Computed values

| formula | space group | system | theory | remark | result | experiment |
|---|---|---|---|---|---|---|
| Ge2TeS | P21/m | - | HSE06 | - | calculated bandgap 0.89 eV | - |
| V2Se | P4/nmm, no. 129 | - | r²SCAN+rVV10 | the magnetic order is undecided | total magnetic moment per atom 0.00 μ_B/atom | - |
| BaMg2S3 | Cmcm | - | r²SCAN | - | enthalpy of formation -1.72 eV atom⁻¹ | - |
| Na2C2O4 | P2_1/c, no. 14 | - | derived from diffusion Monte Carlo on cohesion (with LDA's fixed nodes) and from the RPA on formation and cohesion (on r²SCAN's orbitals) | - | RPA underestimate of E_coh 0.23 eV atom⁻¹ | - |
| Ni8MnSc3 | R3m, no. 160 | - | r²SCAN | - | modulus of rigidity (G) 71 GPa; E 185 GPa | - |
| RhYTe | F-43m, no. 216 | - | HSE06 | - | calculated minimum direct energy gap 0.89 eV | - |
| Al2Cu2Te3S | C2, no. 5 | - | r²SCAN+rVV10 | - | total magnetic moment per atom 0.00 μ_B/atom | - |
| wurtzite ZnO | - | - | AFQMC on cohesion (against r²SCAN) | - | ΔE_coh (AFQMC − DFT) 0.01 eV atom⁻¹ | - |
| WZ InP | - | - | r²SCAN+rVV10 | - | density 4.75 g/cm^3; decomposition energy ΔEd (compound minus competing phases) -247 meV atom⁻¹; atomisation energy per atom 3.44 eV atom⁻¹ | InP (F-43m): density = 4.78 g/cm³ (single crystal, 298 K), cohesive energy = 3.48 eV per atom |
| La3MnRuS7 | P21 | - | r²SCAN | - | total magnetic moment per atom 0.00 μ_B/atom | - |
| AlFe5Mn2 | I4/mmm, no. 139 | - | r²SCAN | - | density 6.94 g/cm^3; decomposition energy ΔEd (compound minus competing phases) 59 meV atom⁻¹; atomisation energy per atom 4.22 eV atom⁻¹; DOS at the Fermi level 0.40 per eV per atom | - |
| CoFe7 | Im-3m, no. 229 | - | r²SCAN | - | largest atom-resolved magnetic moment 2.82 μB; Js 2.55 T; absolute DOS spin polarization at EF 64 %; energy of the lowest non-ferromagnetic order relative to the ferromagnetic state 181 meV per magnetic atom | - |
| Fe4KSi3O12 | P1, no. 1 | - | r²SCAN+U | - | largest atom-resolved magnetic moment 3.89 μB; Js 0.05 T; energy of the lowest non-ferromagnetic order relative to the ferromagnetic state -61 meV per magnetic atom | - |
| Bi8S3 | R-3m, no. 166 | - | r²SCAN+rVV10 | - | total magnetic moment per atom 0.00 μ_B/atom | - |
| V7O13 | P-1 | - | r²SCAN+U | - | calculated bandgap 0.00 eV | - |
| NiZrSi2 | Cmcm, no. 63 | - | r²SCAN | - | density 5.89 g/cm^3; decomposition energy ΔEd (compound minus competing phases) 9 meV atom⁻¹; atomisation energy per atom 5.69 eV atom⁻¹; DOS at the Fermi level 0.19 per eV per atom | - |
| Ni5Ca | P6/mmm, no. 191 | - | PBEsol | - | enthalpy of formation -0.09 eV atom⁻¹ | - |
| Li2SiS3 | Cmc21 | - | r²SCAN | - | total magnetic moment per atom 0.00 μ_B/atom | - |
| TiRe3 | Immm | - | r²SCAN | - | enthalpy of formation -0.28 eV atom⁻¹ | - |
| monoclinic ZrLi2O3 | C2/c, no. 15 | - | G0W0 with spin-orbit coupling | - | calculated bandgap 6.39 eV | smallest direct gap = 5.5 eV (powder, UV-vis diffuse reflectance) |
| CrB-type ScSi | - | - | r²SCAN | - | modulus of rigidity (G) 76 GPa; E 184 GPa | - |
| MgP4 | P2_1/c, no. 14 | - | r²SCAN | - | total magnetic moment per atom 0.00 μ_B/atom | - |
| SnBeSb2 | I-42d, no. 122 | - | r²SCAN+rVV10 | - | density 5.54 g/cm^3; decomposition energy ΔEd (compound minus competing phases) -18 meV atom⁻¹; atomisation energy per atom 3.26 eV atom⁻¹ | - |
| Ta5B6 | Cmmm, no. 65 | (111) facet | r²SCAN | - | surface energy σ 3.04 J/m^2 | - |
| orthorhombic FeHoO3 | - | - | r²SCAN+U | - | enthalpy of formation -2.91 eV atom⁻¹ | formation enthalpy = -1389 kJ/mol (compiled experimental thermochemistry) |
| SnZnO2 | C2/m, no. 12 | - | r²SCANh | - | total magnetic moment per atom 0.00 μ_B/atom | - |
| Fe3Mo2Si | P6_3/mmc, no. 194 | - | the RPA on formation and cohesion (on r²SCAN's orbitals) | - | cohesive energy in the random-phase approximation 5.17 eV atom⁻¹; RPA-calculated E_form -0.201 eV atom⁻¹ | - |
| CdSiAsP | I212121 | - | r²SCAN | - | enthalpy of formation -0.24 eV atom⁻¹ | - |
| α-LaB3O6 | - | (10-1) facet | r²SCAN | - | ionization potential 6.53 eV | - |
| IrKO3 | Pm-3m, no. 221 | u: 5.3, double counting: following, bands: r2scan, kelvin: 600 | r²SCAN+DMFT at 600 K with U = 5.3 eV | - | magnetic-ion share of the DMFT DOS at the gap edge where that share is smaller (0 if gapless or if a wide band sets the gap) 0.00 % | - |
| Sn2Se3 | P-3m1, no. 164 | - | r²SCAN | - | total magnetic moment per atom 0.00 μ_B/atom | - |
| Ni3Hf4P8 | P-4m2, no. 115 | (114) facet, no spin | r²SCAN | - | E_vac − EF 4.57 eV | - |